{"formula": "tetragonal AlGaIn2Sb4", "sg": "P-4m2, #115", "case": "Ge-on-Ga substitution (GeGa), 1 out of 4", "xc": "PBEsol", "lattice constant a [Å]": 4.496, "lattice constant c [Å]": 12.64, "mean distance from the doped site to its 4 nearest neighbours [Å]": 2.724, "change in volume per atom [%]": 0.803}
{"formula": "trigonal HfMoSe3Te", "sg": "P3m1, #156", "case": "vanadium-on-Mo substitution, 1 out of 4", "xc": "rev-vdW-DF2", "lattice constant a [Å]": 3.486, "lattice constant c [Å]": 13.30, "mean distance from the doped site to its 6 nearest neighbours [Å]": 2.534, "change in volume per atom [%]": -0.569}
{"formula": "rhombohedral GeSi", "sg": "R-3m, #166", "case": "Al-on-Si substitution (AlSi), 25% aluminum-substituted, -1% equibiaxial strain in (0001) ∥ cubic {111}", "xc": "PBEsol", "lattice constant a [Å]": 3.893, "lattice constant c [Å]": 19.83, "mean distance from the doped site to its 4 nearest neighbours [Å]": 2.482, "change in volume per atom [%]": 3.142}
{"formula": "cubic CdSe", "sg": "F-43m, #216", "case": "Zn-on-Cd substitution (ZnCd), 1 out of 16", "xc": "PBEsol", "lattice constant a [Å]": 6.045, "mean distance from the doped site to its 4 nearest neighbours [Å]": 2.462, "change in volume per atom [%]": -1.382}
{"formula": "rock-salt BaS", "lab value": "a = 6.384 Å, density = 4.3 g/cm³ (cubic, 293 K)", "xc": "PBE", "lattice constant a [Å]": 6.426, "density [g/cm³]": 4.240, "mean distance to the nearest neighbour [Å]": 3.213, "shortest distance between two atoms [Å]": 3.213}
{"formula": "trigonal HfSSe3Sn", "sg": "P3m1, #156", "case": "Br-on-S substitution (BrS), 1 out of 4", "xc": "r²SCAN+D3(BJ)", "lattice constant a [Å]": 3.770, "lattice constant c [Å]": 12.41, "mean distance from the doped site to its 3 nearest neighbours [Å]": 2.883, "change in volume per atom [%]": 2.549}
{"formula": "trigonal CGe2Si3", "sg": "P3m1, #156", "case": "Ga-on-Si substitution (GaSi) (next to 3 C and 1 Ge), (0001) biaxial strain ε∥ = +2.25% (ordered-cell indexing), 8.33% Ga", "xc": "PBEsol", "lattice constant a [Å]": 3.724, "lattice constant c [Å]": 9.103, "mean distance from the doped site to its 4 nearest neighbours [Å]": 2.400, "change in volume per atom [%]": 0.771}
{"formula": "trigonal Al3As5Ga3Sb", "sg": "P3m1, #156", "case": "Sn-on-Al substitution (SnAl) (site 2 of 3), 1 out of 12", "xc": "PBE", "lattice constant a [Å]": 4.142, "lattice constant c [Å]": 20.29, "mean distance from the doped site to its 4 nearest neighbours [Å]": 2.679, "change in volume per atom [%]": 1.484}
{"formula": "tetragonal Al2PSb", "sg": "P-4m2, #115", "case": "Cd-on-Al substitution (CdAl), 1 out of 16", "xc": "PBE", "lattice constant a [Å]": 4.120, "lattice constant c [Å]": 5.972, "mean distance from the doped site to its 4 nearest neighbours [Å]": 2.683, "change in volume per atom [%]": 0.830}
{"formula": "orthorhombic LiSbZn", "sg": "Cmc21, #36", "case": "Ga-on-Zn substitution (GaZn), 1 out of 8", "xc": "PBEsol", "lattice constant a [Å]": 4.466, "lattice constant b [Å]": 7.654, "lattice constant c [Å]": 7.052, "mean distance from the doped site to its 7 nearest neighbours [Å]": 2.817, "change in volume per atom [%]": 1.355}
{"formula": "Hf2ZrTiO8", "sg": "I-42m", "case": "Sc substituting for Zr, 1 in 4", "xc": "PBE", "lattice constant a [Å]": 5.060, "lattice constant c [Å]": 10.50, "mean distance from the doped site to its 8 nearest neighbours [Å]": 2.247, "change in volume per atom [%]": -0.027}
{"formula": "orthorhombic PRu", "sg": "Pnma, #62", "lab value": "a = 5.524, c = 6.128 Å (orthorhombic Pnma, 300 K, powder XRD, on the paper's own axes), density = 8.194 g/cm³ (x-ray)", "xc": "PBEsol", "lattice constant a [Å]": 5.493, "lattice constant b [Å]": 3.112, "lattice constant c [Å]": 6.152, "density [g/cm³]": 8.339, "mean distance to the nearest neighbour [Å]": 2.345, "shortest distance between two atoms [Å]": 2.345}